Calculated properties

When MoN$_2$Ti (space group R$\bar{3}$m, rhombohedral) is calculated with MACE-MPA-0 (machine-learned potential), the elastic stiffness coefficient c$_{44}$ is 141.9 GPa, the Poisson's ratio (Hill) is 0.320, the polycrystalline P-wave velocity is 7.728 km s⁻¹, the speed of sound (shear waves, polycrystal) is 3.979 km s⁻¹ and the θ$_D$ from the mean sound velocity is 617.7 K. We ran r²SCAN+D3(BJ) on C$_2$N$_2$O$_2$Se (space group Pnma, orthorhombic) (at 1 GPa) and found that its crystal density is 2.693 g/cc, its average nearest-neighbour interatomic distance is 1.278 angstrom and its average distance from the O site to the atoms in its nearest-neighbour shell is 1.172 angstrom. We ran DFT (r2SCAN) on IrGa2O6 (space group Pnnm) (+1% uniaxial strain along [100]) and found that its maximum first-shell bond length around iridium is 1.954 angstrom and its average lateral strain is -0.209 %. When CaRu2BSi2 (space group P4/mmm) is calculated with PET-OMAD-S (machine-learned potential), the bulk modulus K is 151 GPa. When Sc4TiAsTe2 (space group P2/m) is calculated with hybrid DFT (HSE06) (remark: not the ground state), the calculated E$_{gap}$ is 0.0 eV. When F$_6$NiPb (space group R$\bar{3}$, rhombohedral) is calculated with DFT (PBEsol), the total magnetic moment per atom is 0.2 Bohr magnetons per atom. When As$_3$Ga$_2$In$_3$Sb$_2$ (space group Imm2, orthorhombic) (+1.5% uniaxial strain along [010]) is calculated with MACE-MPA-0 (machine-learned potential), the strain energy per atom is 1.220 meV per atom and the axial stress under uniaxial loading (tensile positive) is 0.875 GPa. We ran rSCAN on Ir$_2$RhSe$_8$ (space group P$\bar{1}$, triclinic) (remark: doubtful: it includes the strain energy of another functional's geometry) and found that its formation energy is -0.4 eV atom⁻¹. When C2H9N11O8 (space group C2/c) (at 2 GPa) is calculated with vdW-DF3-opt2, the cell volume per atom is 8 Å3/atom. As measured, C2H9N11O8 (C2/c) at ambient pressure has a volume of 9.38 Å³/atom (250 K, diffraction). When C$_{24}$H$_{22}$N$_2$O$_4$ (space group P$\bar{1}$, triclinic) (at 1.5 GPa) is calculated with rVV10 (remark: doubtful: two programs disagree under rVV10), the effective mass of electrons is 1.53 m0. When Ca2SbTaO6 (space group R-3) (at 6 GPa) is calculated with PET-OMAD-S (machine-learned potential), the cell volume per atom is 13 Å3/atom. We ran PET-OMAD-S (machine-learned potential) on Mo$_2$Ni (space group I4/mcm, tetragonal) (+0.8% biaxial strain in the (001) plane) and found that its cell volume per atom is 14 Å3/atom. We ran OFR2 on Br$_2$Cl$_4$TeTl$_2$ (space group I4/mmm, tetragonal) and found that its cell volume per atom is 29 Å3/atom. When MoNi5Al4 (space group P4/mmm) (+1% biaxial strain in the (001) plane) is calculated with DFT (PBEsol), the DOS within ~0.2 eV of E$_F$ is 0.625 states/eV per atom, the strain energy per atom is 0.847 meV per atom and the mean in-plane stress σ$_∥$ (positive = tensile) is 1.476 GPa. When HfZrCo2B6 (space group C2/m) is calculated with MACE-MPA-0 (machine-learned potential), the cell volume per atom is 9 Å3/atom. We ran DFT (r2SCAN) on Ag$_2$MgSc$_4$Zn (space group R$\bar{3}$m, rhombohedral) and found that its calculated E$_{gap}$ is 0.0 eV. We ran DFT (r2SCAN) on BaPdIrSi2 (space group I-4m2) and found that its formation energy is -0.8 eV atom⁻¹. When AlMn$_2$Pd$_3$ (space group P4mm, tetragonal) (no spin) is calculated with MS-PBEl (remark: doubtful: it includes the strain energy of another functional's geometry), the energy relative to the FM-initialized state is 1436 meV per Mn atom. When Lu$_3$Ru$_2$Zn$_4$ (space group C2/m, monoclinic) (on the lattice of La3Ru2Zn4) is calculated with DFT (r2SCAN), the DOS within ~0.2 eV of E$_F$ is 0.503 states/eV per atom, the G$_{VRH}$ is 17.76 GPa, the VRH-averaged elastic modulus E is 43.64 GPa, the Poisson's ratio (Hill) is 0.229, the polycrystalline P-wave velocity is 2.474 km s⁻¹ and the speed of sound (shear waves, polycrystal) is 1.467 km s⁻¹. When Mo$_4$TaW$_4$ (space group I4/mmm, tetragonal) is calculated with DFT (LDA), the cell volume per atom is 15 Å3/atom. We ran SevenNet-l3i5 (machine-learned potential) on CrHf$_2$Mn (space group Fm$\bar{3}$m, cubic) (remark: without LO-TO splitting) and found that its highest-frequency Γ mode without LO–TO splitting is 194 1/cm. When Au$_3$O$_6$Y (space group P$\bar{1}$, triclinic) (on the lattice of ScAu3O6) is calculated with DD-PBE0, the calculated E$_{gap}$ is 2.4 eV. We ran DFT (PBEsol) on FeSbSe (space group P2$_1$/c, monoclinic) (-2.4% biaxial strain in the (001) plane) (remark: doubtful) and found that its m$_h$* (harmonic average over directions) is 0.706 m0. When Sc4WMn5 (space group P4/mmm) is calculated with DFT (r2SCAN) (remark: doubtful), the formation energy is 0.0 eV atom⁻¹. When Al$_2$As$_2$InN (space group P3m1, trigonal) (on the lattice of InGa2NAs2) is calculated with OFR2, the DOS within ~0.4 eV of E$_F$ is 0.104 states/eV per atom. We ran PBEsol+DMFT on ClINiO$_2$Sr$_2$ (space group I4mm, tetragonal) and found that its largest screened d-shell local moment in the paramagnetic phase is 1.838 Bohr magnetons and its largest instantaneous d-shell magnetic moment is 1.883 Bohr magnetons. When MnPd$_6$Ta (space group P4/mmm, tetragonal) is calculated with DFT (LDA) (remark: doubtful: it includes the strain energy of another functional's geometry), the formation energy is -0.4 eV atom⁻¹. We ran GAM on Al$_2$Ir$_2$MnNiZr$_2$ (space group Fmm2, orthorhombic) and found that its calculated E$_{gap}$ is 0.0 eV. We ran DFT (r2SCAN) on LuAu2 (space group P6/mmm) (+1.2% uniaxial strain along [0001]) and found that its average lateral strain is -0.169 %. When Al$_2$GeO (space group I$\bar{4}$2d, tetragonal) is calculated with SevenNet-l3i5 (machine-learned potential), the lowest zone-center optical phonon frequency (negative if imaginary) is 97.87 1/cm. When GeNi$_5$ (space group Cmme, orthorhombic) (spins alternating (110) planes) is calculated with DFT (PBEsol), the total magnetic moment per atom is 0.0 Bohr magnetons per atom. We ran DFT (r2SCAN) on AgAl$_5$NbW$_2$ (space group C2, monoclinic) (-1% biaxial strain in the (100) plane) and found that its a-axis lattice constant is 4.506 angstrom, its lattice parameter b is 9.757 angstrom, its unit-cell parameter c is 6.798 angstrom, its crystal density is 8.215 g/cc, its average nearest-neighbour interatomic distance is 2.617 angstrom and its shortest Ag–neighbor distance in the first coordination shell is 2.484 angstrom.